{"formula": "InVAsF6", "sg": "P3", "xc": "DFT (r2SCAN)", "crystal density [g/cc]": 3.274, "lattice parameter a [Å]": 5.674}
{"formula": "indium(III) antimonide-IV", "sg": "Cmcm", "experimental value": "InSb (F-43m): highest zone-centre phonon 179.5 cm⁻¹ (300 K, THz-TDS and far-FTIR reflectivity)", "xc": "optPBE-vdW", "remark": "without LO-TO splitting", "top zone-centre optical mode [cm⁻¹]": 146}
{"formula": "PtNb", "sg": "P4/mmm", "xc": "hybrid DFT (HSE06)", "ΔH_f [eV/atom]": -0.77}
{"formula": "Hf2CO", "sg": "P4/nmm", "xc": "DFT (PBEsol)", "ΔH_f [eV/atom]": -1.69}
{"formula": "Hf5Cr", "sg": "Cmmm", "case": "on the lattice of Ti5Cr", "xc": "DFT (r2SCAN)", "electronic DOS in a window of about ±0.2 eV centered on the Fermi energy [states/eV per atom]": 0.927}
{"formula": "L12 trititanium aluminide", "experimental value": "Ti3Al (P63/mmc): bulk modulus 113 GPa", "xc": "DFT (r2SCAN)", "bulk elastic modulus [GPa]": 118}
{"formula": "Ga3AlCdZnO8", "sg": "P-1", "xc": "DFT (PBEsol)", "ΔH_f [eV/atom]": -1.88}
{"formula": "SnAu2MgBa", "sg": "I-4m2", "xc": "DFT (PBEsol)", "remark": "without LO-TO splitting", "top zone-centre optical mode [cm⁻¹]": 208}
{"formula": "Pb3PtLa", "sg": "I4mm", "xc": "hybrid DFT (HSE06)", "theoretical energy gap [eV]": 0.00}
{"formula": "YAuO2", "sg": "R-3m", "xc": "DFT (r2SCAN)", "V/N [Å³/atom]": 16.5}
{"formula": "SrRaSTe", "sg": "R3m", "case": "uniaxially strained by +1% along [0001]", "xc": "hybrid DFT (HSE06)", "theoretical E_g (direct) [eV]": 2.947}
{"formula": "Zr2YN3", "sg": "I4/mmm", "xc": "DFT (r2SCAN)", "remark": "without LO-TO splitting", "top zone-centre optical mode [cm⁻¹]": 499}
{"formula": "AlCo2Ge2", "sg": "P-3m1", "xc": "HSEsol+SOC", "V/N [Å³/atom]": 12.7}
{"formula": "ordered In0.5Ga0.5Se", "sg": "C2/c", "xc": "DFT (r2SCAN)", "directionally averaged hole effective mass (harmonic mean) [m_e]": 0.439}
{"formula": "NaGeP", "sg": "P63mc", "xc": "WC", "directionally averaged hole effective mass (harmonic mean) [m_e]": 0.410}
{"formula": "SnZn2Ti3", "sg": "P4/mmm", "xc": "DFT (PBEsol)", "C33 [GPa]": 156.2, "C44 [GPa]": 77.64, "Poisson's ratio (Hill)": 0.319, "longitudinal wave velocity of the polycrystalline aggregate [km s⁻¹]": 5.200, "transverse sound velocity v_t of the polycrystalline aggregate [km s⁻¹]": 2.680, "Θ_D (elastic) [K]": 353.5}
{"formula": "tau-manganese aluminum", "case": "(110) plane strained biaxially by -0.8%", "xc": "hybrid DFT (HSE06)", "remark": "doubtful", "elastic strain energy [meV atom⁻¹]": 1.340, "average in-plane stress (tensile positive) [GPa]": -1.694}
{"formula": "Sc6Cr2InS3", "sg": "C2/m", "xc": "DFT (r2SCAN)", "remark": "not the ground state", "electronic DOS in a window of about ±0.4 eV centered on the Fermi energy [states/eV per atom]": 0.594, "electron spin polarization in an energy window around E_F [%]": -1.43, "highest spin magnetic moment among all atomic sites [μB]": 4.149}
{"formula": "Ta2Mg2O7", "sg": "Fd-3m", "xc": "DFT (r2SCAN)", "ΔH_f [eV/atom]": -2.92}
{"formula": "GaNbF6", "sg": "P312", "case": "(0001) plane strained biaxially by +0.8%", "xc": "DFT (r2SCAN)", "remark": "doubtful: it relaxed to a cell whose proportions differ from the given one's by over 8%", "V/N [Å³/atom]": 17.8}
{"formula": "Bi3S3O2", "sg": "I4/mmm", "case": "uniaxially strained by +3% along [100]", "experimental value": "unstrained Bi3S3O2 (I4/mmm): volume 20.31 Å³/atom (diffraction)", "xc": "PET-OMAD-S+D3(BJ) (machine-learned potential)", "V/N [Å³/atom]": 19.7}
{"formula": "ordered Sr0.2Ca0.8O", "sg": "C2/m", "case": "(001) plane strained biaxially by -1.6%", "xc": "DFT (r2SCAN)", "lowest zone-center optical phonon frequency (negative if imaginary) [cm⁻¹]": 135.7, "one-third of the trace of the high-frequency dielectric tensor": 3.540, "directionally averaged long-wavelength refractive index": 1.882}
{"formula": "SnInCu", "sg": "P4/nmm", "xc": "DFT-LDA", "remark": "doubtful: it includes the strain energy of another functional's geometry", "relative energy E_rel (reference: F-43m structure) [meV atom⁻¹]": 6.15}
{"formula": "strontium carbonate (SrCO3)", "sg": "R3m", "case": "uniaxially strained by +0.75% along [0001]", "xc": "SCAN", "elastic strain energy [meV atom⁻¹]": -0.043, "uniaxial stress (+ tensile, − compressive) [GPa]": 0.309}
{"formula": "Cd2MgBeTe3Se", "sg": "Cm", "xc": "DFT (r2SCAN)", "one-third of the trace of the high-frequency dielectric tensor": 6.520, "directionally averaged long-wavelength refractive index": 2.554}
{"formula": "V2TiSiC4", "sg": "P3m1", "xc": "hybrid DFT (HSE06)", "electronic DOS in a window of about ±0.2 eV centered on the Fermi energy [states/eV per atom]": 0.317, "Voigt–Reuss–Hill shear modulus [GPa]": 76.63, "Hill-averaged Young's modulus [GPa]": 205.4, "C11 [GPa]": 354.5, "C12 [GPa]": 145.1, "C13 [GPa]": 140.3}
{"formula": "RhScBr6", "sg": "C2", "case": "on the lattice of RhAlBr6", "xc": "HSE06+D3", "mean NN distance [Å]": 2.498, "⟨d⟩ from the Sc site to its 6 NNs [Å]": 2.621}
{"formula": "2H-SiC", "sg": "P63mc", "case": "+3% shear strain between [1-100] and [11-20]", "experimental value": "unstrained SiC (2H, P63mc): band gap 3.3 eV (indirect)", "xc": "TM", "theoretical energy gap [eV]": 2.00}
{"formula": "Ga2InN3", "sg": "Imm2", "case": "at 7.5 GPa", "xc": "SCAN0", "theoretical E_g (direct) [eV]": 2.985}
{"formula": "AlPrSe2", "sg": "Pm", "case": "lattice fixed to that of PrGaSe2", "xc": "DFT (r2SCAN)", "net magnetization [μ_B/atom]": 0.52}
{"formula": "V3WC4", "sg": "Amm2", "xc": "hybrid DFT (HSE06)", "electronic DOS in a window of about ±0.2 eV centered on the Fermi energy [states/eV per atom]": 0.491}
{"formula": "OsThH6", "sg": "R-3m", "case": "(10-10) plane strained biaxially by +2%", "xc": "DFT (r2SCAN)", "elastic strain energy [meV atom⁻¹]": 4.427, "average in-plane stress (tensile positive) [GPa]": 3.954}